{"formula": "Mg3ZnO4", "sg": "Pm-3m", "case": "-4.5% uniaxial strain along [111]", "xc": "r²SCAN", "computed direct band gap [eV]": 3.881}
{"formula": "monoclinic Ga2Al2GeO8", "sg": "C2/m", "case": "at 3 GPa", "xc": "PBEsol", "computed direct band gap [eV]": 3.178}
{"formula": "orthorhombic ordered HfSn0.5Si0.5O4", "sg": "Cmm2", "case": "biaxial ε∥ = +1.5%, (010) plane", "xc": "HSE06@PBE", "computed direct band gap [eV]": 4.251}
{"formula": "tetragonal ordered In0.5Ga0.5N", "sg": "P-4m2", "expt.": "In0.5Ga0.5N (alloy, wurtzite, P63mc): band gap = 1.75 eV (film, 295 K, optical absorption)", "xc": "PBE", "computed direct band gap [eV]": 0.185}
{"formula": "Y2Sb4Te9", "case": "isolated sheet, fixed Bi2Sb4Te9 cell", "xc": "HSEsol", "computed direct band gap [eV]": 1.419}
{"formula": "orthorhombic CuGaAsCl", "sg": "I2_12_12_1", "xc": "HSE06", "remark": "doubtful: the step to a band edge, which was taken from another method's bands, may not hold here", "computed direct band gap [eV]": 1.373}
{"formula": "Y3GaO6", "sg": "Cmc21", "case": "+1% uniaxial strain along [001]", "expt.": "unstrained Y3GaO6 (Cmc21): band gap = 5.49 eV (powder, UV-visible absorption)", "xc": "PBE", "computed direct band gap [eV]": 4.055}
{"formula": "monoclinic VNbO5", "sg": "Pm", "xc": "PBE", "computed direct band gap [eV]": 1.390}
{"formula": "tetragonal ZnGaAlSe4", "sg": "I-4", "xc": "PBEsol", "computed direct band gap [eV]": 1.884}
{"formula": "monoclinic Mg5Zn2O7", "sg": "C2/m", "case": "+4.5% strain along [010], no Poisson relaxation", "xc": "HSE06@PBE", "computed direct band gap [eV]": 4.958}
{"formula": "InSbSTe2", "case": "isolated sheet, fixed BiSbSTe2 cell", "xc": "LAK", "computed direct band gap [eV]": 1.204}
{"formula": "trigonal Al3PAs2", "sg": "P3m1", "case": "+4.5% [11-20]/[0001] shear strain", "xc": "PBE", "computed direct band gap [eV]": 1.904}
{"formula": "monoclinic K4LiInF8", "sg": "C2/m", "xc": "HSE06@PBE", "computed direct band gap [eV]": 6.305}
{"formula": "CO2", "sg": "P6222", "xc": "HSE06", "computed direct band gap [eV]": 8.392}
{"formula": "wurtzite AlN", "sg": "P63mc", "case": "on the lattice of GaN", "expt.": "unstrained AlN (wurtzite, P63mc): band gap = 6.2 eV (298 K)", "xc": "PBEsol0", "computed direct band gap [eV]": 5.278}
{"formula": "rhombohedral BiAlO3", "sg": "R3c", "xc": "AM05", "computed direct band gap [eV]": 3.009}
{"formula": "ZnGePAs", "sg": "I212121", "xc": "LDA", "computed direct band gap [eV]": 0.732}
{"formula": "tetragonal Ge2Si", "sg": "I-4m2", "xc": "PBEsol", "computed direct band gap [eV]": 0.429}
{"formula": "CdHfNSb", "sg": "P3m1", "xc": "HSEsol", "computed direct band gap [eV]": 1.053}
{"formula": "cubic NaBeAs", "sg": "F-43m", "xc": "PBE+D3", "computed direct band gap [eV]": 1.702}
{"formula": "α-MgH2", "sg": "P42/mnm", "case": "at 16 GPa", "xc": "PBE0", "computed direct band gap [eV]": 6.731}
{"formula": "wurtzite GaP", "case": "biaxial ε∥ = +3%, (0001) plane", "expt.": "GaP (P63mc): band gap = 2.19 eV (nanostructure, film, 10 K, photoluminescence excitation)", "xc": "PBE+D2", "computed direct band gap [eV]": 0.824}
{"formula": "orthorhombic ZrWO5", "sg": "Pmm2", "xc": "HSE06@PBE", "computed direct band gap [eV]": 3.463}
{"formula": "orthorhombic ordered In0.5Al0.5P0.5As0.5", "sg": "Pmm2", "case": "+4.5% [100]/[001] shear strain", "xc": "rSCAN", "computed direct band gap [eV]": 1.465}